compound, symmetry, case, measured, functional, volume per atom [Å³/atom]
Mg2Hg4STe5, #156, -, -, r2SCAN, 33.2
MgSc2HfO6, #148, -, -, BLYP, 12.8
LaZn4, #139, -, "LaZn4 (Cmcm): volume 20.01 Å³/atom (296 K, diffraction)", r2SCAN, 18.9
Zn2Si, #225, -, -, revTPSS, 16.0
Sc6AlN7, #71, biaxially strained by -1.6% in the (001) plane, -, r2SCAN+rVV10, 10.6
RbBC, #194, -, -, r2SCAN, 12.9
InCdVBr6, #149, -, -, r2SCAN, 29.9
BaSrAuSb, #216, -, -, r2SCAN, 33.1
Ba3Sc2Cu2O5S2, #139, -, -, HISS, 16.6
ordered Al2Se1.5S1.5, #8, -, -, rVV10, 21.9
MoGa2Al, #139, -, -, r2SCAN, 14.8
BaOs2O6, #162, -, -, BEEF-vdW, 15.7
KAgZnS2, #13, -, -, r2SCAN, 24.4
Rb2PdCuCl6, Fm-3m, -, -, SevenNet-l3i5 (machine-learned potential), 24.5
Hf6Al3C2N, #12, -, -, r2SCAN, 16.2
ordered Mg0.2Hg0.2Zn0.6S, #160, -, -, PBEsol, 21.0